Simulation summary

When ZrTi2SnS8 (C2/m) (+3% uniaxial strain along [100], other dimensions held) is calculated with GFN1-xTB (tight binding) (remark: doubtful: it relaxed to a cell whose proportions differ from the given one's by over 8%), the strain energy is 2.028 meV atom⁻¹ and the applied uniaxial stress (σ > 0 for tension) is 1.471 GPa.
When a sheet of CdF2 (+1% biaxial strain in its plane) is calculated with LDA, the directionally averaged hole effective mass (harmonic mean) is 1.564 m₀, the strain energy is 0.711 meV atom⁻¹ and the average in-plane stress (tensile positive) is 0.640 N/m.
When Cu2OSe (P-4m2) (-1.6% biaxial strain in the (001) plane) is calculated with PET-OMat-S (machine-learned potential), the atomic volume is 15.1 Å³ per atom.
We ran PBEsol on tetragonal Pd₂CaAs₂ (#139) (-4.5% (001) biaxial strain, out-of-plane dimension fixed) and found that its DOS within ~0.2 eV of EF is 0.366 states/eV per atom, its strain energy is 55.92 meV atom⁻¹ and its ⟨σ∥⟩ (tension positive) is -11.87 GPa.
When tetragonal NbTiPb₂O₆ (#123) is calculated with PBE, the DOS within ~0.2 eV of EF is 0.239 states/eV per atom.
We ran PBE on trigonal ZnSnSeTe (#156) and found that its electron band mass is 0.40 m₀.
When orthorhombic Pb₄SSeTe₂ (#25) is calculated with optB86b-vdW (remark: doubtful: it includes the strain energy of another functional's geometry), the E_f is -0.48 eV/atom.
Experiment gives GaN (P63mc) a volume of 11.52 Å³/atom (diffraction). When rock-salt GaN (Fm-3m) is calculated with PBEsol, the atomic volume is 9.4 Å³ per atom.